First-principles data

In2Ga2Al3As7 (Cm, No. 8), P dopant on an As site (PAs) (site 3 of 4), 1 out of 14
functional: r2SCAN
a-axis lattice constant: 7.070 angstrom
cell parameter along the b axis: 28.62 angstrom
length of lattice vector c: 4.086 angstrom
average bond length at the dopant site (4 nearest neighbors): 2.462 angstrom
change in cell volume per atom: -0.773 %

alpha-OsP4 (P21/c)
functional: r2SCAN
a-axis lattice constant: 4.708 angstrom
cell parameter along the b axis: 4.694 angstrom
length of lattice vector c: 7.123 angstrom

B2 IrAl, Zn dopant on an Ir site (ZnIr), 1 out of 16
functional: r2SCAN
a-axis lattice constant: 2.996 angstrom
average bond length at the dopant site (8 nearest neighbors): 2.597 angstrom
change in cell volume per atom: 0.263 %

TaRh5Ga4 (P4/mmm), Cd substituting for Ga (site 2 of 2), 1 in 16
functional: r2SCAN
a-axis lattice constant: 2.946 angstrom
length of lattice vector c: 16.17 angstrom
average bond length at the dopant site (8 nearest neighbors): 2.672 angstrom
change in cell volume per atom: 0.931 %

Y5Rh2Pt (Fmmm, No. 69)
functional: r2SCAN
a-axis lattice constant: 10.46 angstrom
cell parameter along the b axis: 10.46 angstrom
length of lattice vector c: 13.90 angstrom

chalcopyrite magnesium silicon phosphide (I-42d, No. 122), Mo dopant on a Mg site (MoMg), dopant: Mo, 25%
functional: r2SCAN
a-axis lattice constant: 5.575 angstrom
length of lattice vector c: 10.58 angstrom
average bond length at the dopant site (4 nearest neighbors): 2.370 angstrom
change in cell volume per atom: -1.477 %

Hf2NbGa (P4/mmm, No. 123)
functional: r2SCAN
a-axis lattice constant: 3.457 angstrom
length of lattice vector c: 6.393 angstrom
crystallographic density Dx: 11.29 g/cm³
mean distance to the closest neighbouring atom: 2.919 angstrom
shortest nearest-neighbor distance: 2.918 angstrom

ordered In0.75Ga0.25As (P-4m2, No. 115)
functional: r2SCAN
a-axis lattice constant: 4.237 angstrom
length of lattice vector c: 24.05 angstrom

FeCoPt4Ni2 (I4/mmm, No. 139)
functional: PBEsol
a-axis lattice constant: 3.779 angstrom
length of lattice vector c: 14.56 angstrom
crystallographic density Dx: 16.17 g/cm³
mean distance to the closest neighbouring atom: 2.621 angstrom
shortest nearest-neighbor distance: 2.621 angstrom

Hf5Pd3 (P4/mmm, No. 123), Pt dopant on a Pd site (PtPd) (site 1 of 2), 1 out of 12
functional: r2SCAN
a-axis lattice constant: 3.269 angstrom
length of lattice vector c: 14.29 angstrom
average bond length at the dopant site (8 nearest neighbors): 2.871 angstrom
change in cell volume per atom: -0.014 %

Sc8C2N3 (C2/m, No. 12)
functional: r2SCAN
a-axis lattice constant: 11.29 angstrom
cell parameter along the b axis: 6.529 angstrom
length of lattice vector c: 5.633 angstrom

Pt5PdTe12 (C2/m, No. 12)
functional: r²SCAN+D3(BJ)
a-axis lattice constant: 6.918 angstrom
cell parameter along the b axis: 11.98 angstrom
length of lattice vector c: 11.55 angstrom

Cu2HgSiS4 (Pmn21, No. 31), Ti dopant on a Hg site (TiHg), 1 out of 4
functional: r2SCAN
a-axis lattice constant: 7.611 angstrom
cell parameter along the b axis: 6.432 angstrom
length of lattice vector c: 6.238 angstrom
average bond length at the dopant site (4 nearest neighbors): 2.487 angstrom
change in cell volume per atom: -0.654 %

delta-AuSn (P63/mmc)
functional: r2SCAN
a-axis lattice constant: 4.358 angstrom
length of lattice vector c: 5.594 angstrom
observed: a = 4.322, c = 5.523 Å (NiAs type, 298 K)

Ba2SrInO (P4/mmm, No. 123), Y dopant on a Ba site (YBa), 1 out of 12
functional: r2SCAN
a-axis lattice constant: 5.504 angstrom
length of lattice vector c: 5.129 angstrom
average bond length at the dopant site (2 nearest neighbors): 2.282 angstrom
change in cell volume per atom: -1.965 %

IrIn3 (Cmcm, No. 63), Hg dopant on an In site (HgIn) (3-fold site), 1 out of 18
functional: r2SCAN
a-axis lattice constant: 3.989 angstrom
cell parameter along the b axis: 9.679 angstrom
length of lattice vector c: 8.658 angstrom
average bond length at the dopant site (3 nearest neighbors): 2.912 angstrom
change in cell volume per atom: -0.106 %

ordered Cd0.25Zn0.75S0.5Se0.5 (Amm2, No. 38)
functional: r2SCAN
a-axis lattice constant: 3.996 angstrom
cell parameter along the b axis: 7.968 angstrom
length of lattice vector c: 11.33 angstrom

Mn2Zn5Ga (Pbam, No. 55), Hg dopant on a Ga site (HgGa), 1 out of 4
functional: PBEsol
a-axis lattice constant: 5.343 angstrom
cell parameter along the b axis: 10.68 angstrom
length of lattice vector c: 3.743 angstrom
average bond length at the dopant site (12 nearest neighbors): 2.723 angstrom
change in cell volume per atom: 1.716 %

WP2 (Cmc21), Al substituting for W, 1 in 12
functional: r2SCAN
a-axis lattice constant: 3.208 angstrom
cell parameter along the b axis: 11.19 angstrom
length of lattice vector c: 4.983 angstrom
average bond length at the dopant site (7 nearest neighbors): 2.555 angstrom
change in cell volume per atom: 0.778 %

anti-Th3P4-type Yb4As3
functional: r2SCAN
a-axis lattice constant: 8.768 angstrom
observed: a = 8.789 Å

HoVO4 (I41/amd)
functional: PBEsol
a-axis lattice constant: 7.102 angstrom
length of lattice vector c: 6.216 angstrom
crystallographic density Dx: 5.928 g/cm³
mean distance to the closest neighbouring atom: 1.804 angstrom
shortest nearest-neighbor distance: 1.708 angstrom
observed: a = 7.123, c = 6.289 Å (zircon, powder XRD)

ordered Pd3Se0.5S0.5 (Amm2, No. 38)
functional: PBEsol
a-axis lattice constant: 6.058 angstrom
cell parameter along the b axis: 7.528 angstrom
length of lattice vector c: 5.457 angstrom
crystallographic density Dx: 10.00 g/cm³
mean distance to the closest neighbouring atom: 2.343 angstrom
average distance from Se to its 6 nearest neighbors: 2.411 angstrom

GeBi4Te7 (P-3m1, No. 164), Li dopant on a Bi site (LiBi) (site 2 of 2), dopant: Li, 8.33%
functional: r²SCAN+rVV10
a-axis lattice constant: 4.326 angstrom
length of lattice vector c: 24.13 angstrom
average bond length at the dopant site (6 nearest neighbors): 3.043 angstrom
change in cell volume per atom: -2.638 %

ordered InP0.5Sb0.5 (I-42d, No. 122)
functional: HSE06
a-axis lattice constant: 6.229 angstrom
length of lattice vector c: 12.36 angstrom
crystallographic density Dx: 5.295 g/cm³
mean distance to the closest neighbouring atom: 2.636 angstrom
shortest nearest-neighbor distance: 2.576 angstrom

A15 Nb3Si, Mg dopant on a Si site (MgSi), 1 out of 8
functional: r2SCAN
a-axis lattice constant: 5.122 angstrom
average bond length at the dopant site (12 nearest neighbors): 2.946 angstrom
change in cell volume per atom: 1.395 %

CrRuFeGe (R3m, No. 160)
functional: PBEsol
a-axis lattice constant: 4.104 angstrom
length of lattice vector c: 10.02 angstrom

Ag3PSe4 (Pmn21, No. 31), Fe dopant on a P site (FeP), 1 out of 4
functional: r2SCAN
a-axis lattice constant: 8.012 angstrom
cell parameter along the b axis: 7.226 angstrom
length of lattice vector c: 6.721 angstrom
average bond length at the dopant site (4 nearest neighbors): 2.315 angstrom
change in cell volume per atom: -0.236 %

MnRh2S4 (I41/amd, No. 141), Ni dopant on a Mn site (NiMn), 1 out of 4
functional: r2SCAN
a-axis lattice constant: 6.997 angstrom
length of lattice vector c: 10.05 angstrom
average bond length at the dopant site (4 nearest neighbors): 2.292 angstrom
change in cell volume per atom: -1.938 %

ordered In0.5Al0.5Bi (I-42d, No. 122)
functional: r2SCAN
a-axis lattice constant: 6.562 angstrom
length of lattice vector c: 13.09 angstrom
crystallographic density Dx: 6.598 g/cm³
mean distance to the closest neighbouring atom: 2.802 angstrom
shortest nearest-neighbor distance: 2.762 angstrom

AgAl5 (P3m1), Cd substituting for Al (site 6 of 10), 1 in 40
functional: r2SCAN
a-axis lattice constant: 2.863 angstrom
length of lattice vector c: 27.62 angstrom
change in cell volume per atom: 0.914 %

Ce2NiGa10 (I4/mmm, No. 139)
functional: PBEsol
a-axis lattice constant: 4.262 angstrom
length of lattice vector c: 25.77 angstrom

Zn3InFeO6 (R3m, No. 160)
functional: PBEsol
remark: not the ground state
a-axis lattice constant: 3.266 angstrom
length of lattice vector c: 41.17 angstrom